Computed values

Formula; Space group; Case; Theory; Remark; Result; expt.
cubic ZnCNi₃; Pm3̄m, No. 221; -; DFT (LDA); -; volume 10 Å³ per atom; -
HfCoNiSi2; I-4m2; -3% uniaxial strain along [001]; DFT-PBE; -; "lattice constant a 3.779 Å; lattice constant c 9.405 Å; density 8.711 g/cm³; mean distance to the nearest neighbour 2.376 Å; shortest distance from Co to its first shell of neighbours 2.244 Å; longest distance from Co to its first shell of neighbours 2.244 Å"; -
orthorhombic Li₂FeCrF₇; Imm2, No. 44; -; DFT-r2SCAN; -; largest spin moment on one atom 3.730 μB; -
cubic ordered Sc₀.₅In₀.₅N; Fd3̄m, No. 227; -; DFT-PBE; -; static dielectric constant 51; -
corundum-type In2O3; R-3c; +1% biaxial strain in the (0001) plane; PET-OMAD-S (machine-learned potential); without LO-TO splitting; highest zone-center phonon frequency 572 cm⁻¹; unstrained In2O3 (R-3c): highest zone-centre phonon = 590.3 cm⁻¹ (powder, room-temperature Raman scattering)
Ni4GeSi3; Pm; +2.4% biaxial strain in the (001) plane; DFT-PBEsol; -; "lattice constant a 5.307 Å; lattice constant b 3.447 Å; lattice constant c 5.440 Å; density 6.535 g/cm³; mean distance to the nearest neighbour 2.298 Å; shortest distance from Ni to its first shell of neighbours 2.277 Å"; -
fcc Cu; -; external pressure of 7.5 GPa; MEAM (force field); -; volume 11 Å³ per atom; Cu (Fm-3m) at ambient pressure: volume = 11.79 Å³/atom (293 K, diffraction)
hexagonal ZrVS₄; P6̄m2, No. 187; +1% equibiaxial strain in (0001), other strain components zero; PBE+D3(BJ); -; net magnetic moment 0.1 μB per atom; -
orthorhombic ordered Sn₀.₁₂₅Si₀.₃₇₅Ge₀.₅; Amm2, No. 38; +2.4% equibiaxial strain in (010), other strain components zero; DFT-PBE; -; "energy relative to the unstrained cell 12.84 meV/atom; mean in-plane stress, positive in tension 3.450 GPa"; -
monoclinic BaCuB₂O₅; C2, No. 5; ε_biax = +1.5% in the (001) plane; DFT-PBE; -; "lattice constant a 6.591 Å; lattice constant b 9.392 Å; lattice constant c 4.044 Å; density 4.040 g/cm³; mean distance to the nearest neighbour 1.590 Å; shortest distance from Cu to its first shell of neighbours 1.956 Å"; BaCuB2O5 (C2): a = 6.485, b = 9.165, c = 3.971 Å (on the paper's own axes)
trigonal CrTiHfN₃; P3m1, No. 156; -1.2% uniaxial deformation along [0001]; DFT-PBEsol; -; "lattice constant a 3.075 Å; lattice constant c 7.063 Å; density 9.201 g/cm³; mean distance to the nearest neighbour 2.106 Å; shortest distance from Cr to its first shell of neighbours 2.047 Å; longest distance from Cr to its first shell of neighbours 2.096 Å"; -
PtS₂; -; ultrathin sheet, with the lattice vectors of PtSe₂; DFT-PBE; -; ionization potential 6.2 eV; -
chalcopyrite CuAlSe₂; -; -; DFT-PBEsol; -; volume 21 Å³ per atom; volume = 21.54 Å³/atom (diffraction)
hexagonal MoSeTe; P6̄m2, No. 187; P6̄m2 atomic arrangement with 7% mixed pairs; MACE-MPA-0 (machine-learned potential); doubtful: it includes the strain energy of another functional's geometry; energy relative to the P-6m2 order with 0% unlike pairs 1.641 meV/atom; -
hexagonal Mg₅In; P6̄2m, No. 189; +0.75% uniaxial deformation along [0001]; DFT (LDA); -; calculated band gap 0.0 eV; -
tetragonal Cd₄S₂SeTe; P4mm, No. 99; -; DFT (LDA); -; calculated band gap 0.0 eV; -